{"compound": "Pb4Se2STe", "space_group": "Cm", "method": "r2SCAN meta-GGA", "volume [Å³ per atom]": 30.0}
{"compound": "InAl2P2Sb", "space_group": "P3m1", "system": "biaxially strained by +1.2% in the (0001) plane", "method": "PET-OMAD-S (machine-learned potential)", "volume [Å³ per atom]": 24.8}
{"compound": "cobalt phosphoselenide", "space_group": "Pmn21", "method": "r2SCAN meta-GGA", "volume [Å³ per atom]": 14.9}
{"compound": "In2Ga2Se2STe", "space_group": "Cm", "method": "SevenNet-0+D3(BJ) (machine-learned potential)", "volume [Å³ per atom]": 27.6}
{"compound": "TaRuFeZn", "space_group": "F-43m", "method": "r2SCAN meta-GGA", "volume [Å³ per atom]": 13.8}
{"compound": "CsAuO2", "space_group": "C2/m", "method": "DFT (PBEsol)", "volume [Å³ per atom]": 20.3}
{"compound": "AgZn2AlS4", "space_group": "I-42m", "method": "r2SCAN+D4", "volume [Å³ per atom]": 20.1}
{"compound": "cubic strontium disilicide", "method": "DFT-LDA", "volume [Å³ per atom]": 22.1, "experimental value": "volume 23.04 Å³/atom (diffraction)"}
{"compound": "Nb2Pd3", "space_group": "Immm", "system": "-3% axial strain in the [010] direction", "method": "HSE06 hybrid DFT", "volume [Å³ per atom]": 15.6}
{"compound": "LaHg3Al", "space_group": "I4mm", "system": "biaxially strained by -0.5% in the (001) plane", "method": "r2SCAN+SOC", "volume [Å³ per atom]": 23.7}
{"compound": "YOs2Si2", "space_group": "I4/mmm", "method": "optB88-vdW", "volume [Å³ per atom]": 16.8}
{"compound": "InAl2N3", "space_group": "P-3m1", "method": "rMS-RPBEl", "volume [Å³ per atom]": 9.9}
{"compound": "AlBN2", "space_group": "Pmn21", "system": "+3% biaxial strain in the (100) plane", "method": "r2SCAN meta-GGA", "volume [Å³ per atom]": 8.4}
{"compound": "beta-magnesium orthosilicate", "method": "HSE06 hybrid DFT", "volume [Å³ per atom]": 9.6, "experimental value": "volume 9.62 Å³/atom (diffraction)"}
{"compound": "Zn2CdHgS3Se", "space_group": "Amm2", "method": "DFT-LDA", "volume [Å³ per atom]": 22.4}
{"compound": "TaV2", "space_group": "Cmcm", "method": "r2SCAN meta-GGA", "volume [Å³ per atom]": 14.9, "experimental value": "TaV2 (Fd-3m): volume 15.29 Å³/atom (diffraction)"}
{"compound": "Hf2ZrC3", "space_group": "I4/mmm", "method": "r2SCAN+SOC", "volume [Å³ per atom]": 12.7}
{"compound": "HgZn3Se4", "space_group": "P3m1", "method": "r2SCAN meta-GGA", "volume [Å³ per atom]": 24.3}
{"compound": "Pt2Ge", "space_group": "P63/mmc", "method": "r2SCAN+rVV10", "volume [Å³ per atom]": 15.5}
{"compound": "hexagonal diamond Si", "space_group": "P63/mmc", "system": "+0.75% biaxial strain in the (0001) plane", "method": "DFT-LDA", "volume [Å³ per atom]": 19.8, "experimental value": "unstrained Si (Fd-3m): volume 20.02 Å³/atom (298 K, diffraction)"}
{"compound": "RhB2", "space_group": "Pmmn", "method": "DFT-LDA", "volume [Å³ per atom]": 8.9}
{"compound": "Sr7CaP4", "space_group": "R3m", "method": "HSE06+D3(BJ)", "volume [Å³ per atom]": 38.9}
{"compound": "LiYPtSi", "space_group": "F-43m", "method": "DFT-LDA", "volume [Å³ per atom]": 15.9}
{"compound": "ZnHg3Se4", "space_group": "Amm2", "method": "r2SCAN meta-GGA", "volume [Å³ per atom]": 29.2}